DFT results

At the B3LYP level, P incorporated on the O sublattice (P_{O}) (5-fold site) in orthorhombic lanthanum scandium oxide [Pnma] (doped with 8.33% phosphorus) shows a calculated largest eigenvalue gap in the neighborhood of the Fermi level of 1.930 eV, a calculated E_LUMO − E_HOMO of 1.523 eV, a net spin magnetization integrated over the cell of 1 Bohr magnetons and a largest atomic spin magnetic moment of 0.480 Bohr magnetons. Experimentally, undoped LaScO3 (Pnma) has a band gap of 6.0 eV (onset of optical conductivity).
According to TASK, ordered K0.5Na0.5NbO3 [Pm] has a calculated largest eigenvalue gap in the neighborhood of the Fermi level of 2.883 eV and a calculated E_LUMO − E_HOMO of 2.883 eV.
According to hybrid DFT (HSE06), In incorporated on the Cu sublattice (In_{Cu}) in stannite Cu2HgSiTe4 (on 1 of 8 sublattice sites) has a calculated largest eigenvalue gap in the neighborhood of the Fermi level of 0.559 eV and a calculated E_LUMO − E_HOMO of 0.000 eV.
At the DD-PBE0 level, Ca incorporated on the Mg sublattice (Ca_{Mg}) in chalcopyrite magnesium silicon diphosphide [I-42d] (on 1 of 10 sublattice sites) shows a calculated largest eigenvalue gap in the neighborhood of the Fermi level of 2.006 eV and a calculated E_LUMO − E_HOMO of 2.006 eV. As measured, undoped MgSiP2 (I-42d) has a band gap of 2.2 eV.
At the hybrid DFT (HSE06) level, Na incorporated on the Ag sublattice (Na_{Ag}) in ordered AgAlS1.5Se0.5 [C2] (on 1 of 8 sublattice sites) shows a calculated largest eigenvalue gap in the neighborhood of the Fermi level of 2.999 eV and a calculated E_LUMO − E_HOMO of 2.999 eV.
According to HSE06+D3(BJ), Ga incorporated on the Sn sublattice (Ga_{Sn}) (site 1 of 2) in HfPtSe8Sn2 [P3m1] (on 1 of 6 sublattice sites) (remark: doubtful) has a calculated largest eigenvalue gap in the neighborhood of the Fermi level of 0.643 eV.
At the DFT (PBEsol) level, Ta substituting for V in MgCuVO4 [Cmcm] (1 in 4) shows a calculated largest eigenvalue gap in the neighborhood of the Fermi level of 1.409 eV and a calculated E_LUMO − E_HOMO of 1.409 eV.
At the DFT (LDA) level, ClFRb [I4/mmm] shows a calculated largest eigenvalue gap in the neighborhood of the Fermi level of 2.848 eV and a calculated E_LUMO − E_HOMO of 2.848 eV.
According to hybrid DFT (HSE06), Se substituting for Br in a sheet of CdMn2Br6 (1 in 24) has a calculated largest eigenvalue gap in the neighborhood of the Fermi level of 2.727 eV, a calculated E_LUMO − E_HOMO of 0.795 eV, a net spin magnetization integrated over the cell of 39 Bohr magnetons and a largest atomic spin magnetic moment of 4.570 Bohr magnetons.
At the r2SCANh level, Sn incorporated on the Sb sublattice (Sn_{Sb}) (site 3 of 4) in InNa3Sb2 [P2_1/c] (on 1 of 16 sublattice sites) (remark: doubtful) shows a calculated largest eigenvalue gap in the neighborhood of the Fermi level of 0.375 eV and a calculated E_LUMO − E_HOMO of 0.375 eV.
At the hybrid DFT (HSE06) level, neutral antisite Nb on the Ta sublattice (Nb_{Ta}) in ordered KTa0.75Nb0.25O3 [Im-3m] (40-atom supercell) shows a calculated largest eigenvalue gap in the neighborhood of the Fermi level of 3.156 eV and a calculated E_LUMO − E_HOMO of 3.156 eV.
According to HISS, Te incorporated on the Se sublattice (Te_{Se}) (site 4 of 5) in a sheet of Ga6SSe5 (on 1 of 15 sublattice sites) has a calculated largest eigenvalue gap in the neighborhood of the Fermi level of 3.240 eV and a calculated E_LUMO − E_HOMO of 3.240 eV.
According to GW (G0W0@PBEsol), Na incorporated on the Li sublattice (Na_{Li}) in Li2NbSe4V [P-6m2] (on 1 of 8 sublattice sites) has a calculated largest eigenvalue gap in the neighborhood of the Fermi level of 0.704 eV and a calculated E_LUMO − E_HOMO of 0.704 eV.
According to HSE12, Cl6HOs [C2/m] has a calculated largest eigenvalue gap in the neighborhood of the Fermi level of 2.296 eV, a calculated E_LUMO − E_HOMO of 2.296 eV and a largest atomic spin magnetic moment of 1.837 Bohr magnetons.
At the BEEF-vdW level, the neutral As self-interstitial (As_{i}) in ordered In0.125Ga0.875P0.875As0.125 [Cm] (32-atom supercell) shows a calculated largest eigenvalue gap in the neighborhood of the Fermi level of 0.766 eV and a calculated E_LUMO − E_HOMO of 0.000 eV.
According to hybrid DFT (HSE06), a neutral Si monovacancy (V_{Si}) (site 2 of 3) in GeSi5 [P2/c] (48-atom supercell) has a calculated largest eigenvalue gap in the neighborhood of the Fermi level of 0.246 eV and a calculated E_LUMO − E_HOMO of 0.246 eV.